GdPdBi (F-43m): calculated and measured properties

### Curie-Weiss temperature
| source | value | notes |
|---|---|---|
| r2SCAN+rVV10 | -44 K | calculated |
| measured | -49.6 K | from the magnetic susceptibility, on a single crystal |

### Néel temperature
| source | value | notes |
|---|---|---|
| r2SCAN+rVV10 | 16 K | calculated |
| measured | 13.2 K | from the heat capacity and magnetisation, on a single crystal |